PBEsol gives Zr3Rh (Pm-3n, cubic) a theoretical electronic band gap of 0.00 eV. In the lab, Zr3Rh (phase not stated) shows a band gap of 0 eV (a metal, no gap).
r2SCAN predicts that MoNi9As2 (P4/mmm, tetragonal) (on the lattice of MoNi9Sb2) has a net spin moment of 0.26 μB/atom.
LDA predicts that Ba2ZnF6 (I4/mmm) has an atomic volume of 14.1 Å³/atom.
PBEsol gives FeMn5 (P4/mmm) (remark: doubtful) a minimum optical phonon frequency ω_min at the Γ point (imaginary modes negative) of 131.3 cm^-1.
HSE06 predicts that Na2MnI6 (Fm-3m) has a net spin moment of 0.34 μB/atom.
r2SCAN predicts that GeSi5 (C222, orthorhombic) has a lattice constant a of 5.474 Å, a lattice parameter b of 16.42 Å, a c-axis lattice parameter of 5.473 Å, a theoretical density of 2.877 g cm⁻³ and an average nearest-neighbor distance of 2.363 Å.
SevenNet-l3i5 (machine-learned potential) gives Sc5RhAu4 (P4/mmm, tetragonal) an atomic volume of 19.3 Å³/atom.
PET-MAD-S 1.6 (machine-learned potential) gives K6Na6BiAs3 (Cm, monoclinic) a bulk modulus B of 16 GPa.
B3LYP gives Ba2LuRuO6 (Fm-3m) a maximum site-projected spin moment of 2.080 Bohr magnetons. Experiment gives Ba2LuRuO6 (Fm-3m) an ordered moment of 2.06 μB (powder, for Ru, neutron diffraction).
HSE06 predicts that Ag2CuNTe4 (P-421m, tetragonal) has a mean density of states in a window of roughly ±0.4 eV centred on EF of 0.263 states/eV per atom.
SevenNet-l3i5 (machine-learned potential) predicts that MgBe2Zn2S5 (R3m) (-2% biaxial strain in the (10-10) plane) has a strain energy of 6.400 meV atom⁻¹ and a mean biaxial stress (tension positive) of -2.813 GPa.
LDA predicts that Mn2Ga2Si (P-3m1, trigonal) (spins ferromagnetic) has a mean density of states in a window of roughly ±0.4 eV centred on EF of 0.752 states/eV per atom, a spin polarization near the Fermi level of -0.02 % and a maximum site-projected spin moment of 1.588 Bohr magnetons.
HSE06 gives PdO2F (C2221, orthorhombic) (-1.5% biaxial strain in the (010) plane) a theoretical electronic band gap of 0.00 eV.
HSE06+D3 predicts that Sr2CaBr6 (C2/m) (+0.75% uniaxial strain along [001]) has a lattice constant a of 17.47 Å, a lattice parameter b of 4.530 Å, a c-axis lattice parameter of 7.912 Å, a theoretical density of 3.685 g cm⁻³, an average nearest-neighbor distance of 2.972 Å and a smallest first-neighbour distance of calcium of 2.917 Å.
PBEsol gives cubic perovskite KMnCl3 (at 4 GPa) a theoretical electronic band gap of 2.00 eV.
PBEsol predicts that SmTi2AlN (P4/mmm, tetragonal) has a net spin moment of 1.20 μB/atom.
r2SCAN gives AlPd3 (Pm-3m, cubic) a formation energy per atom of -0.61 eV atom⁻¹.
r²SCAN0 predicts that Pb4Zn4Se7Te (P3m1) (on the lattice of Cd4Zn4Se7Te) has a theoretical electronic band gap of 1.42 eV.
EAM (force field) gives Cu3Pb (R-3m, rhombohedral) an atomic volume of 15.2 Å³/atom.
r2SCAN gives Pt3Cu3Al2 (Pmmm, orthorhombic) a mean density of states in a window of roughly ±0.2 eV centred on EF of 0.228 states/eV per atom.
PBEsol gives BaCrS2 (P4/nmm, tetragonal) (-3% biaxial strain in the (001) plane) a mean density of states in a window of roughly ±0.2 eV centred on EF of 0.228 states/eV per atom, a spin polarization near the Fermi level of 13.84 %, a maximum site-projected spin moment of 3.263 Bohr magnetons, a magnetocrystalline anisotropy energy (positive for an easy axis) of 0.065 meV atom⁻¹, a uniaxial magnetocrystalline anisotropy constant Ku (positive for easy axis) of 0.479 MJ/m³ and a mL (most magnetic element) of -0.020 Bohr magnetons.
r2SCAN gives VCrP8 (C2) (remark: doubtful: a missing or small moment may come from starting with too little spin, or none) a mean density of states in a window of roughly ±0.2 eV centred on EF of 0.336 states/eV per atom.
LDA predicts that Zr3WSe8 (R-3m, rhombohedral) (remark: doubtful: it includes the strain energy of another functional's geometry) has a formation energy per atom of -1.00 eV atom⁻¹.
EAM (force field) predicts that Fe5CoPd6 (Immm, orthorhombic) has a Hill shear modulus of 56.13 GPa, an aggregate Young's modulus Y (VRH) of 152.5 GPa, a νH of 0.358, a polycrystalline longitudinal sound velocity of 5.002 km s⁻¹, a polycrystalline transverse sound velocity of 2.352 km s⁻¹ and an elastic-constant Debye temperature TD of 332.5 K.